First-principles data

## trigonal MoAlN2 [P3m1]
DFT (LDA) results
volume: 11 Å³ per atom

## orthorhombic SrCa2SSe2 [Immm]
DFT-r2SCAN results
volume: 27 Å³ per atom

## tetragonal NiRh2 [I4/mmm]
DFT-r2SCAN results
volume: 13 Å³ per atom

## Pd3Au [Pmm2]
DFT-PBEsol results
volume: 15 Å³ per atom

## orthorhombic InVO4 [Cmcm]
DFT-r2SCAN results
volume: 14 Å³ per atom
lab value: volume 13.53 Å³/atom (diffraction)

## Hf2NbGa [P4/mmm]
HISS results
volume: 19 Å³ per atom

## trigonal IrCu2 [P-3m1]
optB88-vdW results
volume: 13 Å³ per atom

## tetragonal Pb4CdS3Se2 [I4mm], +1.5% biaxial strain in the (110) plane
DFT-r2SCAN results
volume: 27 Å³ per atom